Calculations on RuNi (R-3m) (+3% biaxial strain in the (0001) plane) with LDA yield a density of states within about 0.2 eV of the Fermi level of 1.456 states/eV per atom and a mean Fermi velocity of 3.530 10⁵ m/s. With PBE+D3(BJ), we obtain for a 2D slab of In8Te2Se5S an electron affinity of 4.32 eV. With GGA-PBEsol, we obtain for NbTaVC3 (P3m1) a density of states within about 0.2 eV of the Fermi level of 0.404 states/eV per atom. Calculations on HgMgAg2As2S6 (P1) (+1.5% [100] uniaxial strain, lateral dimensions fixed) with r²SCAN yield a mean distance to the nearest neighbour of 2.354 Å, a shortest distance from S to its first shell of neighbours of 2.239 Å and a longest distance from S to its first shell of neighbours of 2.912 Å. Calculations on BiRbS2 (R-3m) with GGA-PBE (remark: doubtful) yield a hole mass (harmonic mean over directions) of 0.964 m_e. With MACE-MPA-0 (machine-learned potential), we obtain for WVGe2Si2 (P4mm) (remark: without LO-TO splitting) a highest zone-center phonon frequency of 310 cm-1. Calculations on BiVC2 (P63mc) with PBE+D3(BJ) yield a volume of 16.6 Å³/atom. With r2SCAN+rVV10, we obtain for Ni5Sr (P6/mmm) (same cell size and shape as LaNi5) a density of states within about 0.2 eV of the Fermi level of 0.884 states/eV per atom, a spin polarisation near the Fermi level of -70.48 % and a largest spin moment on one atom of 0.567 μB. With HSE06@PBE, we obtain for AlInO3 (C2/m) (under an applied pressure of 2 GPa) a calculated smallest direct gap of 4.222 eV. With PET-OMat-S+D3(BJ) (machine-learned potential), we obtain for V2Sn2S7Se (P3m1) (-1% uniaxial strain along [11-20]) a volume of 20.0 Å³/atom. Experimentally, BP (diamond-like, F-43m) has a bulk modulus of 174 GPa. Calculations on wurtzite boron phosphide (P63mc) with CHGNet 0.3.0 (machine-learned potential) yield a bulk modulus of 152 GPa. With optB88-vdW, we obtain for AlGaSc2Se6 (Cm) a mean electron effective mass of 0.32 m_e. With GLLB-SC, we obtain for AuNa5O2S (P4/mmm) (biaxial ε∥ = -2.4%, (001) plane) a hole mass (harmonic mean over directions) of 1.702 m_e. Measurements on BaO2 (I4/mmm) find a volume of 16.33 Å³/atom (diffraction). Calculations on BaO2 (Pnma) with SevenNet-0+D3(BJ) (machine-learned potential) yield a volume of 17.1 Å³/atom. Calculations on ilmenite-type SnTiO3 (R-3) with GGA-PBEsol yield a calculated smallest direct gap of 1.454 eV. Calculations on Ru2AlO4 (Fd-3m) with GGA-PBEsol yield a volume of 10.3 Å³/atom. Calculations on 2H delafossite copper gallium oxide (biaxial ε∥ = +1%, (0001) plane) with PET-OMAD-S+D3(BJ) (machine-learned potential) yield a lowest optical phonon at the zone centre (negative if imaginary) of 44.00 cm⁻¹. With r²SCAN, we obtain for Al10MoW (P312) (under an applied pressure of 4 GPa) a volume of 14.7 Å³/atom. Calculations on Pd2TeSe (P-6m2) (under an applied pressure of 3 GPa) with GGA-PBEsol yield a density of states within about 0.4 eV of the Fermi level of 0.703 states/eV per atom. Calculations on Mg2CdZnO4 (Pm) (+1.6% biaxial strain in the (001) plane) with MACE-MPA-0 (machine-learned potential) yield a volume of 13.5 Å³/atom. Calculations on AlYPAs (Pmm2) with PW91 yield a volume of 27.1 Å³/atom. Calculations on PdSi4 (Ccce) with r²SCAN yield a density of states within about 0.4 eV of the Fermi level of 0.223 states/eV per atom and a highest zone-centre vibration of the computed cell of 392.8 cm⁻¹. With GGA-PBE, we obtain for a 2D slab of Sb2TaNbTe8 a work function of 4.35 eV. Calculations on Zr2HfSiO8 (Amm2) with GGA-PBEsol yield a calculated band gap of 3.46 eV.